crystal  space group  theory  cell volume per atom [A^3/atom]  lab value
Cu2O  Cmcm  r2SCAN  13.1  Cu2O (Pn-3m): volume = 12.96 Å³/atom (diffraction)